Calculated properties

TaAgCo4 (F-43m); HSE06 hybrid DFT; calculated energy gap: 0.00 eV
BeZn3Te4 (I-42m), (001) biaxial strain, ε = -1%; r2SCAN meta-GGA; calculated energy gap: 2.26 eV
Na2BaSiS4 (I-42m); GGA-PBEsol; calculated energy gap: 2.84 eV
ZnWO4 (P2/c); HSE06 hybrid DFT; calculated energy gap: 4.41 eV
MgZn2Te3 (Cmc2_1); HSE06 hybrid DFT; calculated energy gap: 2.58 eV
Zn8S3Se5 (R3m); HSE06 hybrid DFT; calculated energy gap: 2.43 eV
K2TlGaSe6 (Cm); HSE06 hybrid DFT; calculated energy gap: 0.68 eV
RbMgP (P4/nmm); HSE06 hybrid DFT; calculated energy gap: 2.31 eV
V2GaC (R-3m); r2SCAN+rVV10; calculated energy gap: 0.00 eV
YCo (P2_1/m); HSE06 hybrid DFT; calculated energy gap: 0.00 eV
InMnVCl6 (P312); GGA-PBEsol; calculated energy gap: 0.00 eV
4H-SnS2 (P6_3mc); r2SCAN+D3(BJ); calculated energy gap: 1.59 eV [measured: band gap 2.22 eV (4-layer polytype, optical absorption)]
Lu4O (Pm-3m); GGA-PBEsol; calculated energy gap: 0.00 eV
K2NaSb (F-43m); HSEsol; calculated energy gap: 1.21 eV
Sr2TiSnO6 (I4/m); HSE06 hybrid DFT; calculated energy gap: 4.79 eV
hexagonal CdTe; DFT-LDA; calculated energy gap: 0.64 eV [measured: CdTe (wurtzite, P63mc): band gap 1.53 eV (nanostructure, micro-photoluminescence)]